Computed values

Formula & Space group & Case & Method & Remark & Heat of formation [eV atom⁻¹] & measured \\
\hline
TiRu & P4/mmm, tetragonal & - & GGA-PBEsol & - & -0.76 & TiRu (Pm-3m): formation enthalpy = -154 kJ/mol, or -0.798 eV per atom (by calorimetry) \\
ZnLi$_2$SiS$_4$ & Pmn2$_1$, orthorhombic & - & GGA-PBEsol & - & -1.04 & - \\
TaW$_4$Mo & Cmm2, orthorhombic & - & HSE & doubtful: it includes the strain energy of another functional's geometry & -0.04 & - \\
In3Al3P5As & Cm & - & r²SCAN & - & -0.53 & - \\
CaNiCuSi$_2$ & I$\bar{4}$m2, tetragonal & - & GGA-PBEsol & - & -0.56 & - \\
SnHfSi$_2$O$_8$ & P2/m, monoclinic & - & SOGGA & - & -2.59 & - \\
Na$_2$Be$_2$SbAs & P$\bar{6}$m2, hexagonal & 1 + 1 superlattice & GGA-PBEsol & - & -0.24 & - \\
Au3NbS3Te & R3m & - & DFT-LDA & - & -0.29 & - \\
MgZnSn$_2$O$_6$ & R3, rhombohedral & - & r²SCAN & - & -2.02 & - \\
zinc-blende MgS & - & - & OFR2 & - & -1.51 & MgS (Fm-3m): formation enthalpy = -346 kJ/mol (298.15 K) \\
RbNaPdC$_2$ & P3m1, trigonal & - & DFT-LDA & - & 0.15 & - \\
NiAlPSe & R3m, rhombohedral & - & r²SCAN & - & -0.42 & - \\
HfZrAl$_4$ & F$\bar{4}$3m, cubic & - & MS-B86bl & - & -0.49 & - \\
ZrPt$_2$S$_2$Te$_4$ & P3m1, trigonal & - & HSE & doubtful: it includes the strain energy of another functional's geometry & -0.58 & - \\
RbScMnCl6 & P312 & - & r²SCAN+rVV10 & - & -2.22 & - \\
IrRhIn2 & Fm-3m & - & PET-MAD-S 1.6 (machine-learned potential) & - & -0.33 & - \\
CsRbLi$_2$ZrSe$_4$ & P2, monoclinic & - & r²SCAN & - & -1.53 & - \\
Mg$_2$YSi$_2$ & P4/mmm, tetragonal & - & WC & - & -0.42 & - \\
B3As2Sb & Imm2 & - & revTPSS & doubtful: it includes the strain energy of another functional's geometry & 0.16 & - \\
Sc$_2$GeTe$_4$ & C2/m, monoclinic & - & GGA-PBEsol & - & -0.87 & - \\
PoTeCl$_2$ & C2/m, monoclinic & - & r²SCAN+D3(BJ) & - & -0.52 & - \\
MgCaZn$_3$Te$_5$ & Imm2, orthorhombic & - & r²SCAN+D3(BJ) & doubtful: it includes the strain energy of another functional's geometry & -0.81 & - \\
BaZn$_2$SiGe & Imm2, orthorhombic & - & mBEEF & - & -0.23 & - \\
Ba$_4$NiZn & P4/mmm, tetragonal & - & PET-OMat-S (machine-learned potential) & - & 0.00 & - \\
Sc$_6$Ga$_2$O & Fm$\bar{3}$m, cubic & - & rev-vdW-DF2 & - & -1.04 & - \\
MgSb$_4$O$_8$ & P$\bar{1}$, triclinic & - & GGA-PBEsol & - & -1.43 & - \\
TiIrCu & Cmcm, orthorhombic & - & PET-OMAD-S (machine-learned potential) & - & -0.48 & - \\
Ti$_3$Ru$_2$CoAl$_3$ & P$\bar{6}$2m, hexagonal & - & optB88-vdW & - & -0.57 & - \\
InGa$_3$Al$_4$P$_8$ & R3m, rhombohedral & - & DFT-LDA & - & -0.49 & - \\
BaSr$_2$La$_4$O$_9$ & R3, rhombohedral & - & AM05 & doubtful: it includes the strain energy of another functional's geometry & -3.02 & - \\
InGa$_3$As$_4$ & R3m, rhombohedral & - & PBEsol+D3(BJ) & doubtful: it includes the strain energy of another functional's geometry & -0.21 & - \\
InBr$_3$ & C2/m, monoclinic & - & r²SCAN+D4 & - & -1.22 & formation enthalpy = -97.2 kcal/mol, or -1.05 eV/atom (298 K) \\